Calculated properties

Within a learned potential, quasi-harmonic to first order, on a structure that the potential relaxed and DFT didn't, HfSi<sub>2</sub>O<sub>6</sub> in C2/c is found to have an average linear thermal expansion coefficient at 300 K (machine-learning potential) of 0.4 10⁻⁶/K, a linear thermal expansivity α averaged over 300–1000 K with a machine-learned force field of 1.5 10⁻⁶/K, a MLIP-predicted mode-averaged Gruneisen parameter at T = 300 K of 0.060 and a thermal pressure coefficient at 300 K from a machine-learning potential of 0.13 MPa/K.
chalcopyrite CuAlS2 in I-42d was studied in a learned potential, quasi-harmonic to first order, on a structure that the potential relaxed and DFT didn't, where its average linear thermal expansion coefficient at 300 K (machine-learning potential) equals 7.8 10⁻⁶/K, its linear thermal expansivity α averaged over 300–1000 K with a machine-learned force field equals 8.9 10⁻⁶/K, its MLIP-predicted mode-averaged Gruneisen parameter at T = 300 K equals 1.03, its thermal pressure coefficient at 300 K from a machine-learning potential equals 1.98 MPa/K, its lattice thermal expansion coefficient (1/a)(da/dT) at 300 K with an ML potential equals 10.4 10⁻⁶/K and its α<sub>b</sub> (300 K, MLIP) equals 10.4 10⁻⁶/K.
Ir4ZnAl3 in Pmmm was studied in a learned potential, quasi-harmonic to first order, on a structure that the potential relaxed and DFT didn't, where its average linear thermal expansion coefficient at 300 K (machine-learning potential) equals 7.4 10⁻⁶/K, its linear thermal expansivity α averaged over 300–1000 K with a machine-learned force field equals 8.0 10⁻⁶/K, its MLIP-predicted mode-averaged Gruneisen parameter at T = 300 K equals 1.91, its thermal pressure coefficient at 300 K from a machine-learning potential equals 5.34 MPa/K, its lattice thermal expansion coefficient (1/a)(da/dT) at 300 K with an ML potential equals 7.3 10⁻⁶/K and its α<sub>b</sub> (300 K, MLIP) equals 7.6 10⁻⁶/K.
Experimentally, CoAl2O4 (Fd-3m) has a linear thermal expansion coefficient of 8.7 10⁻⁶/K (spinel, mean value) and a linear thermal expansion coefficient of 8.72 10⁻⁶/K (powder, 298 to 1273 K, high-temperature X-ray diffraction). Within a learned potential, quasi-harmonic to first order, on a structure that the potential relaxed and DFT didn't, CoAl2O4 in Fd-3m is found to have an average linear thermal expansion coefficient at 300 K (machine-learning potential) of 5.2 10⁻⁶/K, a linear thermal expansivity α averaged over 300–1000 K with a machine-learned force field of 7.1 10⁻⁶/K, a MLIP-predicted mode-averaged Gruneisen parameter at T = 300 K of 1.12, a thermal pressure coefficient at 300 K from a machine-learning potential of 3.30 MPa/K, a lattice thermal expansion coefficient (1/a)(da/dT) at 300 K with an ML potential of 5.2 10⁻⁶/K and an α<sub>b</sub> (300 K, MLIP) of 5.2 10⁻⁶/K.
Within a learned potential, quasi-harmonic to first order, on a structure that the potential relaxed and DFT didn't, rock-salt LaSb in Fm-3m is found to have an average linear thermal expansion coefficient at 300 K (machine-learning potential) of 9.8 10⁻⁶/K, a linear thermal expansivity α averaged over 300–1000 K with a machine-learned force field of 10.0 10⁻⁶/K, a MLIP-predicted mode-averaged Gruneisen parameter at T = 300 K of 1.49, a thermal pressure coefficient at 300 K from a machine-learning potential of 1.76 MPa/K, a lattice thermal expansion coefficient (1/a)(da/dT) at 300 K with an ML potential of 9.8 10⁻⁶/K and an α<sub>b</sub> (300 K, MLIP) of 9.8 10⁻⁶/K.
Hg2CdS3 in Cc was studied in a learned potential, quasi-harmonic to first order, on a structure that the potential relaxed and DFT didn't, where its average linear thermal expansion coefficient at 300 K (machine-learning potential) equals 0.6 10⁻⁶/K, its linear thermal expansivity α averaged over 300–1000 K with a machine-learned force field equals 1.2 10⁻⁶/K, its MLIP-predicted mode-averaged Gruneisen parameter at T = 300 K equals 0.070 and its thermal pressure coefficient at 300 K from a machine-learning potential equals 0.12 MPa/K.
Within a learned potential, quasi-harmonic to first order, on a structure that the potential relaxed and DFT didn't, LiLa<sub>2</sub>SbO<sub>6</sub> in P2<sub>1</sub>/c is found to have an average linear thermal expansion coefficient at 300 K (machine-learning potential) of 10.1 10⁻⁶/K, a linear thermal expansivity α averaged over 300–1000 K with a machine-learned force field of 11.7 10⁻⁶/K, a MLIP-predicted mode-averaged Gruneisen parameter at T = 300 K of 1.13 and a thermal pressure coefficient at 300 K from a machine-learning potential of 2.91 MPa/K.
Within a learned potential, quasi-harmonic to first order, on a structure that the potential relaxed and DFT didn't, BaAlSi<sub>5</sub>O<sub>2</sub>N<sub>7</sub> in P1 is found to have an average linear thermal expansion coefficient at 300 K (machine-learning potential) of 1.1 10⁻⁶/K, a linear thermal expansivity α averaged over 300–1000 K with a machine-learned force field of 2.5 10⁻⁶/K, a MLIP-predicted mode-averaged Gruneisen parameter at T = 300 K of 0.27 and a thermal pressure coefficient at 300 K from a machine-learning potential of 0.53 MPa/K.
Ti3IrO in Cmcm was studied in a learned potential, quasi-harmonic to first order, on a structure that the potential relaxed and DFT didn't, where its average linear thermal expansion coefficient at 300 K (machine-learning potential) equals 7.4 10⁻⁶/K, its linear thermal expansivity α averaged over 300–1000 K with a machine-learned force field equals 8.2 10⁻⁶/K, its MLIP-predicted mode-averaged Gruneisen parameter at T = 300 K equals 1.66, its thermal pressure coefficient at 300 K from a machine-learning potential equals 4.44 MPa/K, its lattice thermal expansion coefficient (1/a)(da/dT) at 300 K with an ML potential equals 7.0 10⁻⁶/K and its α<sub>b</sub> (300 K, MLIP) equals 7.1 10⁻⁶/K.
Experimentally, NaGaSi2O6 (C2/c) has a linear thermal expansion coefficient of 7.27 10⁻⁶/K (single crystal, 295 K, single-crystal X-ray diffraction). Within a learned potential, quasi-harmonic to first order, on a structure that the potential relaxed and DFT didn't, Ga-jadeite (NaGaSi<sub>2</sub>O<sub>6</sub>) is found to have an average linear thermal expansion coefficient at 300 K (machine-learning potential) of 6.6 10⁻⁶/K, a linear thermal expansivity α averaged over 300–1000 K with a machine-learned force field of 8.1 10⁻⁶/K, a MLIP-predicted mode-averaged Gruneisen parameter at T = 300 K of 0.97 and a thermal pressure coefficient at 300 K from a machine-learning potential of 2.55 MPa/K.
ScNiSi (scandium nickel silicide) in Pnma was studied in a learned potential, quasi-harmonic to first order, on a structure that the potential relaxed and DFT didn't, where its average linear thermal expansion coefficient at 300 K (machine-learning potential) equals 9.9 10⁻⁶/K, its linear thermal expansivity α averaged over 300–1000 K with a machine-learned force field equals 10.8 10⁻⁶/K, its MLIP-predicted mode-averaged Gruneisen parameter at T = 300 K equals 1.63, its thermal pressure coefficient at 300 K from a machine-learning potential equals 4.09 MPa/K, its lattice thermal expansion coefficient (1/a)(da/dT) at 300 K with an ML potential equals 12.3 10⁻⁶/K and its α<sub>b</sub> (300 K, MLIP) equals 9.4 10⁻⁶/K.
Measurements on ZnWO4 (P2/c) find a linear thermal expansion coefficient of 8 10⁻⁶/K (powder, along a, 300 K, synchrotron and neutron diffraction). Within a learned potential, quasi-harmonic to first order, on a structure that the potential relaxed and DFT didn't, ZnWO<sub>4</sub> (zinc tungsten oxide) in P2/c is found to have an average linear thermal expansion coefficient at 300 K (machine-learning potential) of 7.6 10⁻⁶/K, a linear thermal expansivity α averaged over 300–1000 K with a machine-learned force field of 8.8 10⁻⁶/K, a MLIP-predicted mode-averaged Gruneisen parameter at T = 300 K of 1.28 and a thermal pressure coefficient at 300 K from a machine-learning potential of 3.59 MPa/K.